Computed values

Crystal; Symmetry; System; Theory; Remark; Result; experimental value
ordered BaMg0.5Cd0.5Ga3; #21; -; GGA-PBEsol; -; formation enthalpy -0.42 eV atom⁻¹; -
vacancy-ordered double perovskite K2RuBr6; -; -; GGA-PBEsol; without LO-TO splitting; highest optical phonon frequency at Γ 247 1/cm; -
LiCu3; #221; +1.2% [110]/[001] shear strain; r²SCAN; doubtful; ⟨vF⟩ 7.720 10⁵ m/s; -
LiVF6; #12; +2.4% [001] uniaxial strain, lateral dimensions fixed; HSE; -; calculated band gap Eg 4.96 eV; -
WAg; P4/nmm; -; GGA-PBEsol; -; "a 4.197 Å; unit cell dimension c 7.465 Å; theoretical density 14.74 g cm⁻³; average nearest-neighbor distance 2.704 Å"; -
Cu2NiSiO4; #10; uniaxially strained by +1.6% along [001]; HSE; -; "maximum local spin moment 1.711 Bohr magnetons; strain energy Es 2.225 meV/atom; uniaxial stress σ (positive in tension) 4.493 GPa"; -
RbK3AuICl2; #6; -; GGA-PBEsol; -; formation enthalpy -1.40 eV atom⁻¹; -
Nb2PtPd; #123; -; rSCAN; -; formation enthalpy -0.51 eV atom⁻¹; -
Al3PAs2; #44; -; GGA-PBEsol; -; "mh* (harmonic average over directions) 0.271 m_e; G_VRH 41.46 GPa; aggregate Young's modulus Y (VRH) 105.5 GPa; Hill-averaged Poisson ratio 0.272; Vickers hardness predicted by an empirical model 6.260 GPa"; -
TiCoCuIn; #216; -; HSE; -; calculated band gap Eg 0.00 eV; -
MnCo4Cd2In; Pmmm; on the lattice of MnCo4Al2In; GGA-PBEsol; doubtful; spin polarization P close to the Fermi level -7.56 %; -
LaScTa2O8; C2; -; SG4; -; volume per atom 12.3 Å^3/atom; -
HgZn2S3; #186; -; optB88-vdW; -; calculated band gap Eg 0.65 eV; -
2H-WSe2; P63/mmc; -3% uniaxial strain along [0001]; rev-vdW-DF2; -; volume per atom 20.1 Å^3/atom; unstrained WSe2 (P63/mmc): volume 20.15 Å³/atom (diffraction)
CuO; #131; -; WC; without LO-TO splitting; highest optical phonon frequency at Γ 547 1/cm; CuO (monoclinic tenorite, C2/c): highest zone-centre phonon 633.5 cm⁻¹ (powder, in situ Raman)
MgHg3ZnTe5; R3m; -; PET-OMAD-S (machine-learned potential); -; lowest optical-branch frequency at the BZ center (negative for an imaginary mode) 12.59 1/cm; -
BiAsO4; #88; -; GGA-PBEsol; -; bulk elastic modulus 140 GPa; -
Ir2PdSi2; #127; -; SevenNet-0 (machine-learned potential); -; bulk elastic modulus 246 GPa; -
VClBr3; Pmn21; -; LDA+U; -; total magnetic moment per atom 0.20 μ_B/atom; -
NaGaO2; #166; -; HSE; doubtful: it includes the strain energy of another functional's geometry; formation enthalpy -1.61 eV atom⁻¹; -
ordered Hg0.25Mg0.75S0.25Te0.75; #156; -; r²SCAN+rVV10; -; electron effective mass m* 0.14 m_e; -
GaAl2PBi2; #44; -; PET-MAD-S 1.6 (machine-learned potential); without LO-TO splitting; highest optical phonon frequency at Γ 407 1/cm; -
ordered GaP0.2As0.6Sb0.2; #160; -; r²SCAN; -; lowest optical-branch frequency at the BZ center (negative for an imaginary mode) 40.64 1/cm; -
RbNaZnS2; C2/c; +5.4% shear strain between [010] and [100]; GGA-PBEsol; -; static k value 10.5; -
Cd2HgZn2Se5; R3m; -; GGA-PBEsol; without LO-TO splitting; highest optical phonon frequency at Γ 226 1/cm; -
RuWCN; #109; -; GGA-PBEsol; -; electronic density of states near the Fermi level (within about 0.2 eV) 0.632 states/eV per atom; -
Pb2MgSn2S5; #166; fixed Pb2CdSn2S5 cell; GGA-PBEsol; -; lowest optical-branch frequency at the BZ center (negative for an imaginary mode) 35.56 1/cm; -
PtPd6Ag; #225; fixed PtPd6Cu cell; r²SCAN+SOC; -; electronic density of states near the Fermi level (within about 0.2 eV) 1.289 states/eV per atom; -
Si5C; P-6m2; -1% uniaxial strain along [1-100]; AM05; -; electronic density of states near the Fermi level (within about 0.4 eV) 0.140 states/eV per atom; -
ordered SrAgP0.5As0.5; #187; P = 3 GPa; HSE; -; volume per atom 23.0 Å^3/atom; -
ordered GeSe0.5Te0.5; #160; -; LDA; -; formation enthalpy -0.13 eV atom⁻¹; -
Nb2RuAl3; #194; -; r²SCAN; -; volume per atom 15.5 Å^3/atom; -